Calculated properties

tetragonal Ag3Al5 (#123), +2% biaxial strain parallel to (001) by PET-OMAD-S (machine-learned potential) -> energy relative to the unstrained cell 6.355 meV/atom, mean in-plane stress, positive in tension 2.984 GPa
rhombohedral Pb4S3Se (#166) by PBEsol -> volume 26.2 Å³ per atom
cubic HfGa4 (#229) by PET-OMat-S (machine-learned potential) -> shear modulus (Hill average) 18.48 GPa, Young's modulus (Hill average) 49.10 GPa, elastic constant C11 53.18 GPa, elastic constant C12 44.92 GPa, elastic constant C44 43.77 GPa, highest zone-centre vibration of the computed cell 232.4 cm⁻¹
hexagonal HfV4C3 (#194), 5 GPa by r2SCAN -> volume 10.9 Å³ per atom
orthorhombic Pb3ZrSn2O9 (#65) by SevenNet-0 (machine-learned potential) -> volume 14.4 Å³ per atom
GaAlN2 (R3m), -0.75% uniaxial strain along [11-20] by PBEsol -> static dielectric constant 9.3
beta-K2SO4-type Ba2SiO4 by PBEsol -> elastic Debye temperature 327.6 K
Ag3PO4 (C2/c) by PBE -> volume 14.5 Å³ per atom; vs measured: Ag3PO4 (P-43n): volume = 13.68 Å³/atom (diffraction)